DFT results

According to r2SCAN+U, MgFe2O2(BO3) [Pbam] has a formation energy of -2.28 eV per atom.

At the r2SCAN+rVV10 level, CrPSe<sub>3</sub> [Pnma] shows a formation energy of -0.44 eV per atom.

At the r²SCAN level, Ca<sub>3</sub>Al<sub>2</sub> [C2/c] shows a formation energy of -0.23 eV per atom.

According to r²SCAN, Hf<sub>4</sub>Mn<sub>7</sub>Ge<sub>6</sub> [Im-3m] has a formation energy of -0.40 eV per atom.

At the r²SCAN level, Mg<sub>5</sub>Sb<sub>4</sub> [Cmce] shows a formation energy of -0.32 eV per atom.

According to r²SCAN, YRuGa<sub>2</sub> [Pnma] has a formation energy of -0.64 eV per atom.

At the r²SCAN level, LaAmZr<sub>2</sub>O<sub>7</sub> [Imma] shows a formation energy of -3.67 eV per atom.

At the r²SCAN level, BaSrBiInO<sub>6</sub> [P4<sub>2</sub>/nnm] shows a formation energy of -2.13 eV per atom.

According to r²SCAN, Sr<sub>3</sub>Lu(BO<sub>3</sub>)<sub>3</sub> [R-3] has a formation energy of -3.18 eV per atom.

According to r²SCAN, Sc6GeSb2Se3 [C2/m] has a formation energy of -1.45 eV per atom.

According to r²SCAN, Sc5Ru4Cd [P4/mmm] has a formation energy of -0.57 eV per atom.

At the r²SCAN level, rhombohedral UCr₃Na₃Se₈ [R-3m, No. 166] shows a formation energy of -1.17 eV per atom.

At the r2SCAN+rVV10 level, Na2ZrBr6 [R-3] shows a formation energy of -1.69 eV per atom.

According to r2SCAN+U, Li<sub>4</sub>V(BO<sub>3</sub>)<sub>2</sub> [Pnnm] has a formation energy of -2.46 eV per atom.

According to r²SCAN, Sr<sub>3</sub>Au<sub>8</sub> [Immm] has a formation energy of -0.65 eV per atom.

According to r²SCAN, Ti4AlCN2 [P63/mmc] has a formation energy of -1.40 eV per atom.

According to r²SCAN, Li<sub>2</sub>B<sub>24</sub>C [P-4n2] has a formation energy of -0.12 eV per atom.

At the r²SCAN level, AcGeBO5 [P3121] shows a formation energy of -2.80 eV per atom.

According to r2SCAN+U, CeHfV<sub>2</sub>O<sub>6</sub> [P1] has a formation energy of -3.15 eV per atom.

At the r2SCAN+rVV10 level, TlSn<sub>2</sub>Cl<sub>5</sub> [I4/mcm] shows a formation energy of -1.24 eV per atom.

At the r2SCAN+rVV10 level, LaVSb<sub>3</sub> [Pbcm] shows a formation energy of -0.74 eV per atom.

According to r²SCAN, FeCuSb [C2/m] has a formation energy of 0.11 eV per atom.

At the r²SCAN level, Fe<sub>3</sub>Ni<sub>4</sub>Pt<sub>4</sub> [Immm] shows a formation energy of -0.22 eV per atom.

According to r2SCAN+rVV10, BaCaZnBi<sub>2</sub> [Cmc2<sub>1</sub>] has a formation energy of -0.89 eV per atom.

According to r²SCAN, RbAsClF3 [P-1] has a formation energy of -2.30 eV per atom.

According to r2SCAN+U, YbV<sub>2</sub>O<sub>6</sub> [C2/m] has a formation energy of -2.76 eV per atom.

According to r2SCAN+rVV10, NaFeS<sub>2</sub> [C2/m] has a formation energy of -0.88 eV per atom.

According to r2SCAN+rVV10, K2CeSbSe4 [P2/m] has a formation energy of -1.40 eV per atom.

According to r2SCAN+rVV10, hexagonal Bi2Ge2Te5 [P-3m1] has a formation energy of -0.15 eV per atom. In the lab, it shows a formation enthalpy of -210 kJ/mol, or -0.2418 eV/atom (powder, 298 K, EMF of concentration cells).

According to r2SCAN+rVV10, Cs<sub>2</sub>NaAsBr<sub>6</sub> [Fm-3m] has a formation energy of -1.41 eV per atom.

According to r2SCAN+rVV10, C<sub>18</sub>H<sub>10</sub>Br<sub>2</sub>Cl<sub>4</sub>N<sub>2</sub> [P2<sub>1</sub>/c] has a formation energy of -0.01 eV per atom.

At the r²SCAN level, Y<sub>3</sub>Os<sub>2</sub>O<sub>10</sub> [P-1] shows a formation energy of -2.51 eV per atom.